Formula	Space group	Case	measured	Method	Remark	Result
InTlCa2Br5Cl	P1	-	-	PBEsol	-	elastic Debye temperature θ_D 135.9 K
Mg6TeS4Se	Cm	-	-	r2SCAN	without LO-TO splitting	maximum zone-center phonon frequency (no LO-TO splitting) 351 1/cm
Li5YF8	I-4m2	-	-	r2SCAN	doubtful	harmonic average of the effective mass of holes over crystal directions 3.882 m₀
LiAlSi	F-43m	-	volume 17.38 Å³/atom (diffraction)	PET-OMAD-S (machine-learned potential)	-	volume per atom 17.1 Å³ per atom
Al2PBi	I-42d	+3% uniaxial strain along [001], other dimensions held	-	DSH	-	calculated band-gap energy 1.59 eV
orthorhombic CuGeO3	Pmma	-1.5% uniaxial strain along [010], other dimensions held	-	rVV10	not the ground state	total magnetic moment per atom 0.20 μB per atom
TiBaN2	P4/nmm	-	-	optPBE-vdW	-	minimum optical phonon frequency ω_min at the Γ point (imaginary modes negative) 80.02 1/cm
Ir2NbTaLa	I-4m2	-	-	optB88-vdW	-	volume per atom 21.4 Å³ per atom